First-principles data

Task: estimate the r²SCAN+D3(BJ) result for 2H-niobium(IV) selenide ((0001) biaxial strain, ε = +3%).
Answer: lattice parameter a 3.562 angstrom, c lattice constant 12.71 angstrom, calculated density 5.965 g/cm^3, nearest-neighbor distance averaged over all atoms 2.623 angstrom, minimum distance from Se to its nearest neighbors 2.623 angstrom and distance from selenium to the furthest atom in its first coordination sphere 2.623 angstrom
Experimentally, unstrained NbSe2 (hexagonal, P63/mmc) has a = 3.45 Å and a density of 6.3 g/cm³ (298 K).

Q: What does PET-OMat-S (machine-learned potential) give for C<sub>2</sub>Sc<sub>3</sub> (space group R-3m, #166)?
A: The ΔE relative to P-3m1 is 13.19 meV per atom.

Q: What does PET-OMat-S (machine-learned potential) give for KBaAs (space group F-43m) (remark: without LO-TO splitting)?
A: The maximum zone-center phonon frequency (no LO-TO splitting) is 122 cm^-1.

Task: estimate the DFT-r2SCAN result for ScRu2P2 (space group I4/mmm).
Answer: volume 14.7 Å3/atom

Task: estimate the GAM result for Mg2ZnBN3 (space group P63/mmc).
Answer: bulk elastic modulus 103 GPa

Task: estimate the AK13 result for GeO<sub>6</sub>TeZn (space group P312, #149).
Answer: electron band mass 0.35 m₀

Task: estimate the DFT (LDA) result for B2 CoTi.
Answer: net magnetization 0.00 μB/atom

Task: estimate the rigid-ion Morse (force field) result for Mg<sub>2</sub>O<sub>3</sub>Zn (space group Immm, #71) (+1.6% strain along [001], no Poisson relaxation).
Answer: energy difference ΔE with respect to the unstrained lattice 2.290 meV per atom and σ<sub>uniaxial</sub> (tensile > 0) 4.804 GPa

Q: What does PET-OMat-S (machine-learned potential) give for ordered Ti<sub>3</sub>Ge<sub>0.5</sub>Si<sub>0.5</sub> (space group P-6m2, #187) (remark: doubtful: the cell is unstable against strain in DFT)?
A: The elastic stiffness constant C<sub>11</sub> is -307.1 GPa, the elastic stiffness constant C<sub>12</sub> is 597.6 GPa, the elastic stiffness constant C<sub>13</sub> is 91.16 GPa, the elastic stiffness constant C<sub>33</sub> is 216.1 GPa and the elastic stiffness constant C<sub>44</sub> is 52.91 GPa.

Q: What does PET-OMAD-S (machine-learned potential) give for TaCuSn (space group P63/mmc)?
A: The volume is 16.5 Å3/atom.

Q: What does r²SCAN+D3(BJ) give for Ga<sub>2</sub>Na<sub>2</sub>Se<sub>3</sub>Te (space group C2, #5)?
A: The harmonic average of the effective mass of holes over crystal directions is 0.515 m₀.

Task: estimate the optPBE-vdW result for Mo2IrRh (space group I4/mmm).
Answer: volume 15.0 Å3/atom

Q: What does DFT-PBEsol give for AlInScTi (space group I4/mmm, #139)?
A: The elastic stiffness constant C<sub>13</sub> is 66.83 GPa, the elastic stiffness constant C<sub>33</sub> is 140.5 GPa, the elastic stiffness constant C<sub>44</sub> is 80.19 GPa, the maximum spin magnetic moment on a single atom is 0.748 μ_B, the Hill-averaged Poisson ratio is 0.239 and the isotropic aggregate V<sub>P</sub> is 5.655 km/s.

Q: What does HISS give for Ba<sub>2</sub>Ge<sub>5</sub>Pd<sub>2</sub>Si (space group Amm2, #38)?
A: The near-Fermi-level density of states (DOS, window half-width ≈ 0.2 eV) is 0.293 states/eV per atom.

Task: estimate the DFT-r2SCAN result for Sn2Cd2Se3Te (space group Pm) (on the lattice of Zn2Cd2Se3Te) (remark: without LO-TO splitting).
Answer: maximum zone-center phonon frequency (no LO-TO splitting) 164 cm^-1

Task: estimate the DD-r²SCANH result for AsMg<sub>2</sub>PSr (space group P3m1, #156) (lattice fixed to that of CaMg<sub>2</sub>PAs).
Answer: calculated band-gap energy 2.12 eV

Task: estimate the MS1 result for rhombohedral perovskite NiO<sub>3</sub>Pr (remark: doubtful: it includes the strain energy of another functional's geometry).
Answer: E<sub>form</sub> -2.41 eV per atom

Q: What does HSE12 give for Li<sub>2</sub>RbSb (space group R-3m, #166)?
A: The calculated E<sub>g</sub> (direct) is 1.289 eV and the harmonic average of the effective mass of holes over crystal directions is 0.314 m₀.

Q: What does rev-vdW-DF2 give for MoRh<sub>2</sub>Zn (space group Pmmm, #47) (remark: doubtful: it includes the strain energy of another functional's geometry)?
A: The E<sub>form</sub> is -0.23 eV per atom.

Task: estimate the MACE-MPA-0+D3(BJ) (machine-learned potential) result for MoS<sub>6</sub>SnW (space group Cm, #8) (+2% strain along [010], no Poisson relaxation).
Answer: energy difference ΔE with respect to the unstrained lattice 4.882 meV per atom and σ<sub>uniaxial</sub> (tensile > 0) 3.911 GPa

Q: What does PET-OMAD-S (machine-learned potential) give for BrCa<sub>2</sub>Sb (space group R-3m, #166)?
A: The bulk elastic modulus is 27 GPa.

Task: estimate the GW (G0W0@r²SCAN) result for AsBa<sub>4</sub>BrClRh (space group P2/m, #10).
Answer: calculated band-gap energy 1.58 eV

Task: estimate the DFT-PBEsol result for TlMgAlCl6 (space group P312).
Answer: modulus of rigidity (Hill average) 9.94 GPa, polycrystalline Young's modulus (Hill) 26.13 GPa, elastic stiffness constant C<sub>11</sub> 47.85 GPa, elastic stiffness constant C<sub>12</sub> 21.05 GPa and elastic stiffness constant C<sub>13</sub> 15.45 GPa

Task: estimate the DFT-r2SCAN result for AgKO<sub>2</sub> (space group C2/c, #15).
Answer: lowest ω<sub>opt</sub>(Γ) (< 0 if imaginary) 98.52 cm^-1, mean electronic dielectric constant ε<sub>∞</sub> 3.771 and orientationally averaged refractive index in the long-wavelength limit 1.942

Task: estimate the DFT-PBEsol result for Ag2Sc2S3Se (space group C2).
Answer: lowest ω<sub>opt</sub>(Γ) (< 0 if imaginary) 15.45 cm^-1, mean electronic dielectric constant ε<sub>∞</sub> 7.162 and orientationally averaged refractive index in the long-wavelength limit 2.676

Q: What does DFT-HSE06 give for AuSn (space group I4/mmm, #139) (remark: doubtful: it includes the strain energy of another functional's geometry)?
A: The E<sub>form</sub> is -0.02 eV per atom.
Experiment gives AuSn (P63/mmc) a formation enthalpy of -30.8 kJ/mol (solution calorimetry).

Q: What does SOGGA11 give for AlCaOP (space group P6<sub>3</sub>mc, #186)?
A: The volume is 18.2 Å3/atom.

Task: estimate the EAM (force field) result for NiPt<sub>7</sub> (space group Fm-3m, #225).
Answer: isotropic aggregate V<sub>P</sub> 4.312 km/s, isotropic aggregate V<sub>S</sub> 1.899 km/s and elastic Debye temperature θ<sub>D</sub> 261.9 K

Task: estimate the DFT-PBEsol result for AsIn<sub>4</sub>N<sub>3</sub> (space group P3m1, #156) (-3.6% strain along [0001], no Poisson relaxation).
Answer: lowest ω<sub>opt</sub>(Γ) (< 0 if imaginary) 24.89 cm^-1

Task: estimate the MACE-MPA-0 (machine-learned potential) result for In<sub>2</sub>Nb<sub>2</sub>NiPdZn<sub>2</sub> (space group P-4m2, #115) (remark: doubtful: it relaxed to a cell whose proportions differ from the given one's by over 8%).
Answer: volume 16.7 Å3/atom

Q: What does DFT-r2SCAN give for ordered CdS<sub>0.2</sub>Te<sub>0.8</sub> (space group R3m, #160) (remark: doubtful: two programs disagree under PBEsol)?
A: The c lattice constant is 55.66 angstrom.

Q: What does DFT-r2SCAN give for K2CsOI (space group P4/mmm)?
A: The calculated band-gap energy is 0.89 eV.